Simulation summary

[DFT-r2SCAN] W2NbCrN4 in P3m1, ε_biax = +2% in the (0001) plane: lattice parameter a = 2.897 Å, unit-cell parameter c = 22.23 Å, crystallographic density D_x = 11.69 g/cm³, mean distance to the closest neighbouring atom = 2.149 Å, shortest Cr nearest-neighbour distance = 2.083 Å, maximum distance from Cr to its first-shell neighbors = 2.119 Å
[DFT-PBE] double perovskite Sr2CoReO6 (remark: not the ground state): lattice parameter a = 5.582 Å, unit-cell parameter c = 8.019 Å, crystallographic density D_x = 6.864 g/cm³, mean distance to the closest neighbouring atom = 2.076 Å [lab value: a = 5.566, c = 7.951 Å (rock-salt-ordered double perovskite)]
[DFT-PBEsol] monoclinic HfO2 in P2_1/c, -3% uniaxial strain parallel to [001]: lattice parameter a = 5.075 Å, cell parameter along the b axis = 5.206 Å, unit-cell parameter c = 5.088 Å, crystallographic density D_x = 10.53 g/cm³, mean distance to the closest neighbouring atom = 2.063 Å, shortest Hf nearest-neighbour distance = 2.034 Å [lab value: HfO2 (P21/c): a = 5.116, b = 5.172, c = 5.295 Å (on the paper's own axes); unstrained HfO2 (monoclinic, P21/c): density 10.3 g/cm³ (powder)]
[DFT-PBEsol] LiBi in P4/mmm, at 1 GPa: lattice parameter a = 3.315 Å, unit-cell parameter c = 4.100 Å, crystallographic density D_x = 7.960 g/cm³, mean distance to the closest neighbouring atom = 3.114 Å, shortest Li nearest-neighbour distance = 3.114 Å, maximum distance from Li to its first-shell neighbors = 3.315 Å [lab value: LiBi (L1_0, P4/mmm) at ambient pressure: a = 4.75 Å (face-centred tetragonal cell); LiBi (tetragonal, P4/mmm) at ambient pressure: density 7.43 g/cm³ (X-ray)]
[DFT-PBE] MgZn2O3 in Imm2: lattice parameter a = 3.278 Å, cell parameter along the b axis = 9.798 Å, unit-cell parameter c = 4.598 Å, crystallographic density D_x = 4.566 g/cm³, mean distance to the closest neighbouring atom = 1.991 Å, shortest O nearest-neighbour distance = 1.980 Å
[PBE+D3(BJ)] Sb4Se3S3 in Pmn2_1, ε_biax = -1.6% in the (010) plane: lattice parameter a = 3.854 Å, cell parameter along the b axis = 11.68 Å, unit-cell parameter c = 10.96 Å, crystallographic density D_x = 5.523 g/cm³, mean distance to the closest neighbouring atom = 2.605 Å, shortest Se nearest-neighbour distance = 2.645 Å
[rVV10] PbSnSe2Te in R3m: lattice parameter a = 4.236 Å, unit-cell parameter c = 29.11 Å, crystallographic density D_x = 6.733 g/cm³, mean distance to the closest neighbouring atom = 2.949 Å
[DFT (LDA)] Nb2S5 in I4/mmm: lattice parameter a = 6.393 Å, unit-cell parameter c = 11.35 Å, crystallographic density D_x = 2.478 g/cm³, mean distance to the closest neighbouring atom = 2.301 Å, min. NN distance for Nb = 2.259 Å